DFT results

* hcp Ti, -3.6% biaxial strain in the (0001) plane: GGA-PBEsol strain component in the direction normal to (0001) 3.276 %
* delafossite InCuO2 (R-3m, no. 166): GGA-PBEsol density ρ 6.380 g/cm³, average nearest-neighbor distance 1.915 Å, unit cell dimension a 3.310 Å, c 17.31 Å, ⟨d⟩ from the In site to its 6 NNs 2.186 Å [measured: a = 3.292, c = 17.388 Å (delafossite)]
* K1 Li3 (Fm-3m, no. 225): GGA-PBEsol volume per atom 31.8 Å³ per atom
* fcc Ca (Fm-3m), +1.5% shear strain between [001] and [110]: PET-OMat-S (machine-learned potential) energy difference ΔE with respect to the unstrained lattice 0.414 meV/atom, tangential stress 0.209 GPa
* Al1 As2 B1 (P-4m2, no. 115), +1% biaxial strain in the (001) plane: r²SCAN computed band-gap energy 0.97 eV
* B1 Ga1 P2 (P-4m2, no. 115): LDA G_H 87.22 GPa, Young's modulus (Voigt–Reuss–Hill average) 211.8 GPa, elastic stiffness coefficient c11 245.2 GPa, elastic stiffness coefficient c12 37.85 GPa, elastic stiffness coefficient c13 77.51 GPa
* luzonite (Cu3AsS4): r²SCAN elastic stiffness coefficient c44 49.16 GPa, isotropic Poisson ratio (VRH) 0.311, polycrystalline P-wave velocity 5.358 km/s, S-wave velocity of the polycrystalline material 2.808 km/s, θ_D from the mean sound velocity 356.0 K [measured: Cu3AsS4 (phase not stated): longitudinal speed of sound 5.5 km/s (298 K, ultrasound), transverse speed of sound 3.3 km/s (298 K, ultrasound)]
* B2 N1 P1 (Cm, no. 8): GFN1-xTB (tight binding) compression modulus 188 GPa
* Al1 N1, at 1.5 GPa: GGA-PBE computed smallest direct gap 4.070 eV [measured: Al1 N1 (adamantine, P63mc) at ambient pressure: band gap 6.2 eV (300 K)]
* antiperovskite Sc3AlC (Pm-3m, no. 221), on the lattice of Sc3PbC: LDA density of electronic states g(E) within roughly 0.2 eV on either side of the Fermi level 0.247 states/eV per atom
* Cu1 Ru1 Ti2 (P4/mmm, no. 123): GGA-PBEsol (remark: without LO-TO splitting) maximum zone-center phonon frequency (no LO-TO splitting) 318 cm-1
* Al1 As1, +2.25% uniaxial strain along [111]: GGA-PBEsol polycrystalline P-wave velocity 5.751 km/s, S-wave velocity of the polycrystalline material 3.286 km/s, θ_D from the mean sound velocity 381.2 K [measured: unstrained Al1 As1 (F-43m): longitudinal speed of sound 5.7 km/s (approximate, derived from GaAs/Al1 As1 superlattice line frequencies with elastic model, along growth axis, Raman folded acoustic phonons); unstrained Al1 As1 (sphalerite, F-43m): Debye temperature 417 K]
* Ti2HfCN2 (I4/mmm): r²SCAN ab-plane ρ × λ 8.784 10⁻¹⁶ Ω m², product of resistivity and electron mean free path along the c direction 7.984 10⁻¹⁶ Ω m², isotropic Poisson ratio (VRH) 0.205, polycrystalline P-wave velocity 8.048 km/s, S-wave velocity of the polycrystalline material 4.902 km/s, θ_D from the mean sound velocity 734.9 K
* Al1 Ga2 P1 Sb2 (I-4m2, no. 119): GW (G0W0 from PBE) computed smallest direct gap 1.251 eV
* Mo1 Ta1 W2 (P4/mmm, no. 123): PET-OMat-S (machine-learned potential) heat of formation -0.07 eV per atom
* Re3Os (Pm-3n): r²SCAN computed band-gap energy 0.00 eV
* N3 Nb1 Ta2 (R32, no. 155), +1.2% biaxial strain in the (0001) plane: GGA-PBEsol computed band-gap energy 0.00 eV
* ZnSiN2 (R-3m), +3% uniaxial strain along [1-100]: GGA-PBEsol c 14.82 Å, density ρ 5.805 g/cm³, average nearest-neighbor distance 1.976 Å, shortest Si nearest-neighbour distance 1.908 Å, longest Si–neighbour distance in the first coordination sphere 1.971 Å, ⟨ε_⊥⟩ -0.562 %
* rock-salt SrO (Fm-3m), at 12 GPa: PW91 computed band-gap energy 3.23 eV [measured: SrO (Fm-3m) at ambient pressure: band gap 5.77 eV]
* Mo2 Ta1 Ti1 (Fm-3m, no. 225): r²SCAN compression modulus 208 GPa
* fluorite-type AuIn2: r²SCAN electron-phonon resistivity at 300 K 7.9 μΩ·cm [measured: resistivity 8 μΩ cm (295 K, quoted from Jan et al.)]
* B3 BeSe, +2.4% uniaxial strain along [110]: GGA-PBE energy difference ΔE with respect to the unstrained lattice 4.062 meV/atom, uniaxial stress (tension positive) 3.035 GPa
* N2 Sc1 Y1 (P3m1, no. 156), on the lattice of YAlN2: rSCAN (remark: doubtful) m_h* (harmonic average over directions) 1.911 m_e
* Pd2AuInSn (P3m1): PET-MAD-S 1.6 (machine-learned potential) compression modulus 107 GPa
* Al3 P1 Sb2 (I-4m2, no. 119): PW91 volume per atom 27.2 Å³ per atom
* 2H-AgGaO2: GGA-PBEsol computed band-gap energy 0.69 eV [measured: AgGaO2 (α, delafossite, R-3m): band gap 2.38 eV]
* BN (F-43m), +1% biaxial strain in the (111) plane: GW (G0W0 from PBEsol) computed band-gap energy 5.98 eV [measured: unstrained BN (zincblende, F-43m): band gap 6.4 eV (300 K)]
* rock salt NaH, at 6 GPa: GGA-PBEsol compression modulus 45 GPa [measured: NaH (NaCl, Fm-3m) at ambient pressure: bulk modulus 19 GPa]
* F1 Li1, +2% biaxial strain in the (111) plane: GGA-PBEsol volume per atom 8.3 Å³ per atom [measured: unstrained F1 Li1 (Fm-3m): volume 8.17 Å³/atom (diffraction)]
* Bi2 O2 Se1 (I4/mmm, no. 139): GGA-PBEsol m_h* (harmonic average over directions) 0.475 m_e [measured: hole mass 0.3 m_e (single crystal, transverse, ARPES)]
* Se1 Zn1 (Fm-3m, no. 225): PW91 heat of formation -0.42 eV per atom [measured: Se1 Zn1 (α, F-43m): formation enthalpy -164.5 kJ/mol (298.15 K, vapour pressure)]
* Ti3Mo3Al2 (R32): r²SCAN density of electronic states g(E) within roughly 0.2 eV on either side of the Fermi level 1.059 states/eV per atom, G_H 62.60 GPa, Young's modulus (Voigt–Reuss–Hill average) 167.1 GPa, elastic stiffness coefficient c11 247.6 GPa, elastic stiffness coefficient c12 131.9 GPa, elastic stiffness coefficient c13 122.3 GPa